With DFT-PBEsol, we obtain for Ta2NbOs3Rh6 in C2/m an enthalpy of formation of -0.41 eV/atom.
With DFT (LDA), we obtain for ordered Ge0.25Si0.75 in P-6m2, No. 187 (-2% biaxial strain in the (0001) plane) a strain energy per atom of 11.75 meV atom⁻¹ and a mean in-plane normal stress in the tension-positive convention of -4.762 GPa.
With SevenNet-0 (machine-learned potential), we obtain for Au3Ru in P-6m2, No. 187 an atomic volume of 16.6 A^3/atom.
Calculations on InGeGaTe3 in I4mm, No. 107 (+2% biaxial strain in the (100) plane) with DFT-HSE06 yield a calculated energy gap of 0.00 eV.
With DFT-r2SCAN, we obtain for Cu2ScInO2Te2 in P4mm, No. 99 (at 10 GPa) (remark: without LO-TO splitting) a maximum zone-center phonon frequency (no LO-TO splitting) of 553 cm^-1.
Calculations on BaLiOH in P4/nmm, No. 129 with revTPSS yield a calculated smallest direct gap of 2.673 eV.
Calculations on Pb3CdS4 in R3m, No. 160 (at 0.5 GPa) with SevenNet-0 (machine-learned potential) (remark: without LO-TO splitting) yield a maximum zone-center phonon frequency (no LO-TO splitting) of 266 cm^-1.
With DFT-PBEsol, we obtain for TaZrHf2N4 in Pmm2, No. 25 a DOS near EF (about ±0.2 eV) of 0.342 states/eV per atom, a GH of 169.6 GPa, a Hill-averaged Young's modulus of 426.7 GPa, a ν (Hill average) of 0.258, a longitudinal wave velocity of the polycrystalline aggregate of 6.405 km/s and a transverse acoustic velocity vT in polycrystalline form of 3.657 km/s.
When unstrained Ga2O3 (C2/m) is measured, the volume is 10.44 Å³/atom (273 K, diffraction). Calculations on β-Ga2O3 (-1% biaxial strain in the (001) plane) with GFN1-xTB (tight binding) yield an atomic volume of 11.0 A^3/atom.
With PET-OMat-S (machine-learned potential), we obtain for AlZnPdRh in P4mm, No. 99 a GH of 61.73 GPa, a Hill-averaged Young's modulus of 163.9 GPa, a C11 of 211.2 GPa, a C12 of 138.9 GPa, a C13 of 132.2 GPa and a C33 of 199.1 GPa.
Calculations on BaAuNaTeSe in P2, No. 3 with DFT-PBEsol (remark: doubtful) yield a reciprocal of the direction-averaged inverse hole effective mass of 0.711 m₀.
With TM, we obtain for ordered Cd0.25Zn0.75Se0.5Te0.5 in Cm, No. 8 (+1.2% biaxial strain in the (001) plane) a calculated smallest direct gap of 0.754 eV.
With MACE-MPA-0 (machine-learned potential), we obtain for CdZn2BeSeTe3 in Pm, No. 6 (at 4 GPa) an atomic volume of 26.1 A^3/atom.
With DFT-HSE06, we obtain for Ga2CaP2O7 in R32, No. 155 (on the lattice of CaGa2As2O7) a calculated smallest direct gap of 4.500 eV.
Calculations on ZnPbCdMgSe4 in I-4, No. 82 (+2% uniaxial strain along [110], other dimensions held) with DFT-PBEsol yield a low-frequency dielectric constant of 11.2.
Calculations on Ru2LuB2 in I4/mmm, No. 139 with DFT-r2SCAN (remark: without LO-TO splitting) yield a maximum zone-center phonon frequency (no LO-TO splitting) of 588 cm^-1.
Calculations on Pt3Te4Se2 in R3, No. 146 with SCAN+rVV10 yield a DOS near EF (about ±0.4 eV) of 0.328 states/eV per atom.
Calculations on TiCr2 in Fd-3m (+1.12% shear strain between [001] and [110]) with TM yield a calculated energy gap of 0.00 eV.
Calculations on Cs4OBrI in I4mm, No. 107 with DFT (LDA) (remark: doubtful) yield a reciprocal of the direction-averaged inverse hole effective mass of 0.959 m₀.
Calculations on AlLi8 in I4/mmm, No. 139 (on the lattice of Ag8Al) with SevenNet-l3i5 (machine-learned potential) yield a minimum optical phonon frequency ω_min at the Γ point (imaginary modes negative) of 178.3 cm^-1.
With N12, we obtain for LaK2RbBr6 in R3, No. 146 (+0.5% biaxial strain in the (0001) plane) a calculated energy gap of 3.25 eV.
With PET-OMAD-S (machine-learned potential), we obtain for BiZn3I3 in Pm, No. 6 a minimum optical phonon frequency ω_min at the Γ point (imaginary modes negative) of 24.70 cm^-1.
With DFT-PBEsol, we obtain for ordered Cs2PtSTe0.5Se0.5 in Cm, No. 8 (at 6 GPa) (remark: doubtful) a low-frequency dielectric constant of 9.6.
Calculations on CoGe2 in Cmce, No. 64 (+1.5% biaxial strain in the (001) plane, other dimensions held) with PET-OMat-S (machine-learned potential) yield a strain energy per atom of 5.667 meV atom⁻¹ and a mean in-plane normal stress in the tension-positive convention of 4.015 GPa.
With DFT-r2SCAN, we obtain for Mo2Si in I4/mcm (remark: without LO-TO splitting) a maximum zone-center phonon frequency (no LO-TO splitting) of 475 cm^-1.
Calculations on ZnBaO2 in R-3m, No. 166 with DFT-HSE06 yield a calculated energy gap of 3.85 eV.
With PBEsol+SOC, we obtain for Ni4SnSiO8 in F-43m a net spin moment of 0.57 μB per atom.
With DFT-HSE06, we obtain for CsPbI3 in R-3c a calculated smallest direct gap of 2.256 eV.
Calculations on TaInO4 in Cmmm, No. 65 (-1% uniaxial strain along [100]) with DD-RSH-CAM yield a calculated smallest direct gap of 5.099 eV.
With SevenNet-0 (machine-learned potential), we obtain for Rb5TlC2O6F2 in Pm (remark: doubtful: the cell and its end members may not have kept one structure) an enthalpy of mixing ΔH_mix from the P63/m end members Tl3CO3F and Rb3CO3F of -9.804 meV atom⁻¹.
Calculations on YZrIr2Al in I-4m2 (+2.4% uniaxial strain along [001], other dimensions held) with DFT-HSE06 yield a calculated energy gap of 0.00 eV.
With DFT (LDA), we obtain for PbSnAu2Ag2O4 in C2, No. 5 (remark: doubtful: it includes the strain energy of another functional's geometry) an enthalpy of mixing ΔH_mix from the C2/c end members AgAuPbO2 and AgAuSnO2 of -4.164 meV atom⁻¹.